HISS gives Al2S2Se [Imm2] a calculated lowest direct bandgap of 2.492 eV.
HSE06 gives the rubidium cesium palladium carbide RbCsPdC2 [P3m1] a calculated lowest direct bandgap of 2.542 eV.
PBEsol predicts that the barium hafnium sulfide Ba2HfS4 [I4/mmm] (-2.25% biaxial strain in the (001) plane, other dimensions held) has a calculated lowest direct bandgap of 0.646 eV.
HSE06 predicts that Mg3BN3 (magnesium boron nitride) [P4/mmm] (-1.6% biaxial strain in the (001) plane) has a calculated lowest direct bandgap of 1.746 eV.
HSE06 predicts that the cesium nickel hydride CsNiH [Cmcm] (remark: doubtful) has a calculated lowest direct bandgap of 0.666 eV.
GW (G₀W₀@HSE06) predicts that the indium aluminum nitride InAlN2 [R3m] (+1.6% biaxial strain in the (10-10) plane) has a calculated lowest direct bandgap of 2.042 eV. In the lab, Al0.5In0.5N (alloy, wurtzite, P63mc) shows an optical gap of 2.56 eV (film, sputtered on sapphire, degenerate n-type 10^20-10^21 cm-3, Burstein-Moss shifted).
HSE06 gives Sr2HgI4 [R-3m] a calculated lowest direct bandgap of 4.123 eV.
DSH gives At2BaH2O2Zn [Cm] a calculated lowest direct bandgap of 4.374 eV.
B3PW91 gives AlN (aluminum nitride) [P4_2/mnm] a calculated lowest direct bandgap of 5.616 eV. Experimentally, AlN (F-43m) has a smallest direct gap of 5.93 eV (film, spectroscopic ellipsometry).
HSE06 gives Cd2HgSTe2 [Cm] a calculated lowest direct bandgap of 0.904 eV.
r2SCAN predicts that Au2CdSiTe4 [I-4] (on the lattice of Au2ZnSiTe4) has a calculated lowest direct bandgap of 0.283 eV.
HSE06 predicts that the lithium iridium telluride LiIrTe2 [R-3m] has a calculated lowest direct bandgap of 1.629 eV, a harmonic average of the effective mass of holes over crystal directions of 0.564 mₑ, a G_Hill of 22.10 GPa, a modulus of elasticity (Hill average) of 57.47 GPa, an elastic tensor component C11 of 132.4 GPa and an elastic tensor component C12 of 47.56 GPa.
DD-r2SCANH predicts that 3R-silver gallium oxide (-2% biaxial strain in the (0001) plane) has a calculated lowest direct bandgap of 3.611 eV. In experiments on unstrained AgGaO2 (β, Pna21), the band gap is 2.1 eV.
HSE06 predicts that CdCu2SSe3Sn [Cm] has a calculated lowest direct bandgap of 0.819 eV.
HSE06 predicts that Mg2Zn3S4Se [R3m] has a calculated lowest direct bandgap of 2.999 eV.
CAM-B3LYP predicts that the sodium iridium sulfide NaIrS2 [R-3m] has a calculated lowest direct bandgap of 5.209 eV.